DFT results

| crystal | symmetry | case | theory | remark | result | expt. |
|---|---|---|---|---|---|---|
| TaPtGe | P2_1/m, no. 11 | on the lattice of VPtGe | r²SCAN | - | density of states within about 0.2 eV of the Fermi level 0.317 states/eV per atom | - |
| rhombohedral lanthanum iron oxide | - | +2.4% biaxial strain in the (0001) plane | r²SCAN | doubtful: the average over energy may be far from the value at the Fermi level itself, and can even change the other way | density of states within about 0.2 eV of the Fermi level 0.103 states/eV per atom; spin polarisation near the Fermi level -6.40 % | - |
| PdIn | Pm-3m, no. 221 | +2% biaxial strain in the (111) plane | WC | - | density of states within about 0.2 eV of the Fermi level 0.368 states/eV per atom; mean Fermi velocity 9.618 10⁵ m/s; energy relative to the unstrained cell 7.550 meV/atom; mean in-plane stress, positive in tension 3.960 GPa | - |
| V2Co3Ni | Cmmm | at 2.5 GPa | WC | - | density of states within about 0.2 eV of the Fermi level 1.149 states/eV per atom | - |
| Bi2GeS | I-42d, no. 122 | - | HISS | - | density of states within about 0.2 eV of the Fermi level 0.352 states/eV per atom | - |
| Al2PtPd | P4/mmm | - | HSE | - | density of states within about 0.2 eV of the Fermi level 0.260 states/eV per atom; mean Fermi velocity 11.78 10⁵ m/s; shear modulus (Hill average) 46.29 GPa; Young's modulus (Hill average) 128.0 GPa; elastic constant C11 205.4 GPa; elastic constant C12 172.2 GPa | - |
| Au3Ag2 | I4/mmm, no. 139 | - | HSE | doubtful | density of states within about 0.2 eV of the Fermi level 0.192 states/eV per atom | - |
| Au2Al | Cmc2_1, no. 36 | - | GGA-PBEsol | - | density of states within about 0.2 eV of the Fermi level 0.273 states/eV per atom | - |
| Ba2SrAg | P4mm, no. 99 | - | vdW-DF3-opt2 | - | density of states within about 0.2 eV of the Fermi level 1.013 states/eV per atom; mean Fermi velocity 3.040 10⁵ m/s | - |
| TaGeSi | C2/m, no. 12 | - | OFR2 | - | density of states within about 0.2 eV of the Fermi level 0.272 states/eV per atom | - |
| TiMo2NbC2 | Pm, no. 6 | - | r2SCAN+rVV10 | - | density of states within about 0.2 eV of the Fermi level 0.405 states/eV per atom | - |
| Sc4AsP2Te | Cmmm, no. 65 | - | r2SCAN+SOC | - | density of states within about 0.2 eV of the Fermi level 0.258 states/eV per atom | - |
| YNiAs | P-6m2, no. 187 | - | GGA-PBEsol | - | density of states within about 0.2 eV of the Fermi level 0.503 states/eV per atom; mean Fermi velocity 4.183 10⁵ m/s; Drude plasma energy (mean over directions) 3.913 eV; Drude plasma energy (in the basal plane) 3.935 eV; Drude plasma energy (along c) 3.870 eV; resistivity times mean free path, ρλ (mean over directions) 15.85 10⁻¹⁶ Ω m² | - |
| YCuSn | P6_3mc, no. 186 | - | SCAN+rVV10 | - | density of states within about 0.2 eV of the Fermi level 0.141 states/eV per atom | - |
| Ba2O5I | C2 | - | HSE | - | density of states within about 0.2 eV of the Fermi level 0.424 states/eV per atom | - |
| Ge7C | Amm2, no. 38 | - | LDA | - | density of states within about 0.2 eV of the Fermi level 0.124 states/eV per atom | - |
| V6CuNi | Pm-3 | - | HSE12 | - | density of states within about 0.2 eV of the Fermi level 0.780 states/eV per atom | - |
| TiNb2Mn3 | P4/mmm, no. 123 | - | optB88-vdW | - | density of states within about 0.2 eV of the Fermi level 0.740 states/eV per atom; largest spin moment on one atom 0.001 μB | - |
| LaAuSb | P6_3mc, no. 186 | - | LDA | - | density of states within about 0.2 eV of the Fermi level 0.556 states/eV per atom | - |
| In4N3Sb | P3m1 | on the lattice of In4N3As | BEEF-vdW | - | density of states within about 0.2 eV of the Fermi level 0.237 states/eV per atom | - |
| Lu2ZrInO | P4/mmm, no. 123 | - | r²SCAN | - | density of states within about 0.2 eV of the Fermi level 0.619 states/eV per atom; Drude plasma energy (mean over directions) 3.816 eV; Drude plasma energy (in the basal plane) 3.800 eV; Drude plasma energy (along c) 3.848 eV; resistivity times mean free path, ρλ (mean over directions) 15.36 10⁻¹⁶ Ω m²; resistivity times mean free path, ρλ (in the basal plane) 14.64 10⁻¹⁶ Ω m² | - |
| K2CdSnBi2 | P3m1, no. 156 | on the lattice of K2PbSnBi2 | GGA-PBEsol | - | density of states within about 0.2 eV of the Fermi level 0.273 states/eV per atom | - |
| γ′-tetracobalt nitride | - | +1.5% biaxial strain in the (111) plane | r²SCAN | - | density of states within about 0.2 eV of the Fermi level 0.898 states/eV per atom; spin polarisation near the Fermi level -78.03 %; largest spin moment on one atom 2.107 μB; energy relative to the unstrained cell 3.859 meV/atom; mean in-plane stress, positive in tension 4.452 GPa | Co4N (Pm-3m): ordered moment 1.48 μB (film, for Co, 300 K, XMCD) |
| CSi5 | P3m1, no. 156 | - | TASK | - | density of states within about 0.2 eV of the Fermi level 0.032 states/eV per atom | - |